First-principles data

Formula & Space group & System & Functional & Remark & Result & experiment \\
\hline
Sn2GeSiO8 & C2 & -1.5% uniaxial strain along [100] & HSE06@PBE & - & theoretical bandgap 4.39 eV & - \\
BiSb5Se3Te6 & - & sheet, +1.5% uniaxial strain along a shortest lattice vector & revPBE+D3(BJ) & - & electron band mass 0.10 m₀ & - \\
Al & - & - & PBE & - & elastic stiffness c44 30.74 GPa & C44 = 28.2 GPa (fcc, single crystal) \\
Cu$_{6}$FeGeS$_{8}$ & F$\bar{4}$3m, No. 216 & at 5 GPa & PBEsol & - & density of states N(E) averaged over approximately E$_{F}$ ± 0.4 eV 0.497 states/eV per atom; spin polarization ratio near the Fermi energy 4.55 % & - \\
I$_{3}$PbTl & Pm$\bar{3}$m, No. 221 & - & rVV10 & - & electron band mass 0.16 m₀ & - \\
Sn3Si2C & I-4m2 & - & PBE & without LO-TO splitting & highest Γ-point phonon frequency 447 cm-1 & - \\
TiWC & P3m1 & - & r²SCAN & - & volume per atom 12.5 Å3/atom & - \\
B2 ScCu & Pm-3m & - & RPBE & - & volume per atom 17.6 Å3/atom & volume = 17.26 Å³/atom (diffraction) \\
AsKMn & P4/nmm, No. 129 & - & PBEsol & - & theoretical smallest valence-to-conduction band gap at the same k-point 0.395 eV & - \\
Cd$_{3}$Mg$_{2}$SeTe$_{4}$ & R3m, No. 160 & - & PET-OMAD-S+D3(BJ) (machine-learned potential) & - & enthalpy of formation -0.51 eV atom⁻¹ & - \\
Hf$_{3}$O$_{8}$Zr & Pmm2, No. 25 & - & PET-OMAD-S+D3(BJ) (machine-learned potential) & - & volume per atom 10.7 Å3/atom & - \\
Eu3NbB7 & Cmcm & - & PBE+U & - & magnetization M 1.89 μB/atom & - \\